Calculations on InO$_{3}$Sc (No. 148) with HSE06 yield a HSE06 BTE lattice thermal conductivity κ$_{L}$ in the best-conducting direction at 300 K of 11.08 W/mK and a HSE06 isotope effect P = κ$_{pure}$/κ$_{nat}$ − 1 on the lattice thermal conductivity at 300 K of 0.06 %.
Calculations on orthorhombic SiSr$_{2}$ with DD-r2SCANH with spin-orbit coupling yield a lowest direct band-to-band transition energy minus band gap in DD-r2SCANH of 0.00 eV.
With r²SCAN, we obtain for fluorite-type NiSi$_{2}$ a volume of 13.0 Å³ per atom. In the lab, it shows a volume of 13.17 Å³/atom (diffraction).
With r2SCAN+rVV10, we obtain for As$_{3}$Ga$_{4}$Sb (No. 215) a ΔH$_{f}$ of -0.35 eV atom⁻¹.